Computed values

HSE06 hybrid DFT run on lead ruthenium bismuth oxide Pb₂RuBiO₆ in Fm-3m finished: highest spin moment of any atom = 2.184 μB
r2SCAN meta-GGA run on titanium niobium vanadium oxide Ti₂NbVO₈ in P2/m finished: highest spin moment of any atom = 1.721 μB
HSE12s run on Sr₂CrO₃H in Immm (remark: not the ground state) finished: highest spin moment of any atom = 2.432 μB
r2SCAN meta-GGA run on cesium rubidium rhodium oxide CsRb₂RhO₄ in I-4m2, -2% uniaxial strain along [001] finished: highest spin moment of any atom = 0.930 μB, strain energy per atom = 1.061 meV atom⁻¹, longitudinal stress in uniaxial tension (+) or compression (−) = -0.678 GPa
HSE12s run on strontium calcium ruthenium oxide Sr₂CaRuO₆ in I4/m finished: highest spin moment of any atom = 1.248 μB
HSEsol run on Sr2Cu2Cr2TeS5 in Pm finished: highest spin moment of any atom = 3.070 μB
LDA+U run on cubic cesium manganese trichloride, +3% biaxial strain in the (001) plane finished: highest spin moment of any atom = 4.524 μB
DFT-LDA run on manganese dichloride (MnCl₂) in P2₁, on the lattice of CrCl2 finished: highest spin moment of any atom = 4.761 μB
HSE06+D3(BJ) run on C14H10Cl4FeO2S7 in P-1, at 4 GPa finished: highest spin moment of any atom = 3.978 μB
LDA (VWN) run on infinite-layer YNiO₂ in P4/mmm (remark: doubtful) finished: highest spin moment of any atom = 0.000 μB
HSE06 hybrid DFT run on DyHO2 in P21/m finished: highest spin moment of any atom = 4.932 μB; vs experiment: ordered moment = 9.4 μB (monoclinic, for Dy, 4.2 K)
MGGAC run on LaMn₂SiN in Cmcm, +1.5% uniaxial strain along [100] finished: highest spin moment of any atom = 3.663 μB
LDA+U run on α-manganese sulphate finished: highest spin moment of any atom = 4.644 μB; vs experiment: ordered moment = 4.8 μB (for Mn, 4.2 K, neutron powder diffraction)
HSE06 hybrid DFT run on calcium osmium bismuth oxide Ca₂OsBiO₆ in R-3 finished: highest spin moment of any atom = 2.222 μB
HSE06 hybrid DFT run on CuMnS2 in P63/mmc, on the lattice of CuCoS2 finished: highest spin moment of any atom = 2.083 μB
PBEsol+U run on BaGdO₆I in P312 finished: highest spin moment of any atom = 6.990 μB
r2SCAN meta-GGA run on CdMn3Se2Te2 in R3m, at 2 GPa (remark: not the ground state) finished: highest spin moment of any atom = 4.436 μB
PBEsol+SOC run on C4H16Cl4FeN2 in P21/c, at 2 GPa finished: highest spin moment of any atom = 3.384 μB, max. abs. orbital moment on a single atom = 0.079 μB
PBEsol+U+SOC run on C10H24Cu2N4O8 in P-1 (remark: not the ground state) finished: highest spin moment of any atom = 0.664 μB, max. abs. orbital moment on a single atom = 0.076 μB
DFT-LDA run on FeTeCl₇ in P1, at 8 GPa finished: highest spin moment of any atom = 3.493 μB, orientationally averaged effective hole mass (harmonic average) = 2.689 m_e
DFT-LDA run on silver chromium telluride AgCrTe₂ in Cm (remark: not the ground state) finished: highest spin moment of any atom = 3.245 μB
HSE12 run on Pr₂Zr₂O₅S₂ in I4/mmm finished: highest spin moment of any atom = 1.905 μB
r2SCAN+rVV10 run on V2GaCl6 in C2/m finished: highest spin moment of any atom = 2.481 μB
HSE06 hybrid DFT run on barium iron platinum oxide Ba₂FePtO₆ in Fm-3m, +1.6% biaxial strain in the (110) plane, other dimensions held finished: highest spin moment of any atom = 4.131 μB
mBJ run on LiCrS2 in C2/m, at 1.5 GPa finished: highest spin moment of any atom = 2.693 μB; vs experiment: LiCrS2 (P-3m1) at ambient pressure: ordered moment = 2.26 μB (for Cr, by neutron scattering)
PBE0 run on BaNiSe₂O₈ in R-3 finished: highest spin moment of any atom = 1.754 μB
SCAN+rVV10 run on intermetallic TiWAl₁₀ in P312 (remark: doubtful) finished: highest spin moment of any atom = 0.753 μB
r2SCAN meta-GGA run on intermetallic PuCo₂ in Fd-3m finished: highest spin moment of any atom = 4.458 μB
HSE06 hybrid DFT run on CsMoSO₆ in P312 finished: highest spin moment of any atom = 0.827 μB
DFT (PBEsol) run on Cu₃As₂O₈ in P-1 (remark: not the ground state) finished: highest spin moment of any atom = 0.540 μB
DFT (PBEsol) run on thallium nickel aluminum fluoride TlNiAlF₆ in P312, +1.2% biaxial strain in the (0001) plane finished: highest spin moment of any atom = 1.649 μB, strain energy per atom = 1.382 meV atom⁻¹, average in-plane normal stress (+ tensile, − compressive) = 1.277 GPa
mTASK run on RbCr5S8 in C2/m, +0.5% biaxial strain in the (001) plane finished: highest spin moment of any atom = 3.417 μB